{"compound": "cubic Rh₃Hf", "space_group": "Pm3̄m", "method": "r2SCANh", "volume [Å^3/atom]": 14.9, "measured": "volume = 14.96 Å³/atom (diffraction)"}
{"compound": "monoclinic thallium gallium selenide", "system": "on the r2SCAN+rVV10 structure", "method": "G0W0@r2SCAN, plus r2SCAN's shift by spin-orbit coupling", "calculated band-gap energy [eV]": 2.05, "measured": "band gap = 1.93 eV"}
{"compound": "cubic SnNiCu₂", "space_group": "Fm3̄m", "method": "RPBE", "magnetization M [μ_B/atom]": 0.00}
{"compound": "PrFe4P12", "space_group": "Im-3", "method": "r2SCAN+D4", "bulk modulus B [GPa]": 169}
{"compound": "orthorhombic ZnSiN2", "space_group": "Pna21", "method": "DFT (PBE)", "volume [Å^3/atom]": 10.6}
{"compound": "auricupride (AuCu₃)", "method": "MS2", "volume [Å^3/atom]": 12.8, "measured": "volume = 13.08 Å³/atom (diffraction)"}
{"compound": "pyrite-type osmium(IV) sulfide", "space_group": "Pa3̄", "method": "hybrid DFT (HSE06)", "calculated band-gap energy [eV]": 1.08, "measured": "optical gap = 2.0 eV (300 K, direct)"}
{"compound": "hcp dysprosium", "space_group": "P6₃/mmc", "method": "vdW-DF3-opt2", "longitudinal sound speed [km/s]": 2.95, "transverse sound velocity [km/s]": 1.70, "Debye temp. [K]": 180, "measured": "longitudinal speed of sound = 3.07 km/s, transverse speed of sound = 1.733 km/s (293 K), Debye temperature = 183 K (0 K, from elastic constants)"}
{"compound": "Ca12Al14O33", "space_group": "I-4", "method": "revPBE+D3", "volume [Å^3/atom]": 14.7}
{"compound": "cubic caesium tin chloride", "space_group": "Pm3̄m", "method": "PBE0", "calculated E_g (direct) [eV]": 1.95, "measured": "band gap = 2.83 eV (cubic perovskite, powder, 300 K, UV-visible diffuse reflectance)"}
{"compound": "cubic caesium silver bismuth bromide", "method": "r2SCAN0", "remark": "the highest of several", "zone-center LO phonon frequency [cm-1]": 178}
{"compound": "zincblende gallium monophosphide", "system": "on the r2SCAN structure", "method": "r2SCAN0", "calculated E_g (direct) [eV]": 3.74, "measured": "smallest direct gap = 2.9 eV (300 K)"}
{"compound": "corundum-type Ta₂Mg₄O₉", "space_group": "P3̄c1", "method": "BEEF-vdW", "volume [Å^3/atom]": 11.2, "measured": "volume = 10.82 Å³/atom (diffraction)"}
{"compound": "sanmartinite (zinc tungsten oxide)", "method": "r2SCANh", "highest zone-center phonon frequency with LO-TO splitting [cm-1]": 922}
{"compound": "zincblende beryllium telluride", "method": "revPBE+D3", "bulk modulus B [GPa]": 64, "measured": "bulk modulus = 66.8 GPa"}
{"compound": "rocksalt ytterbium(II) sulfide", "method": "r2SCAN-L", "ΔH_f [eV/atom]": -2.34, "measured": "formation enthalpy = -97.9 kcal/mol (298 K)"}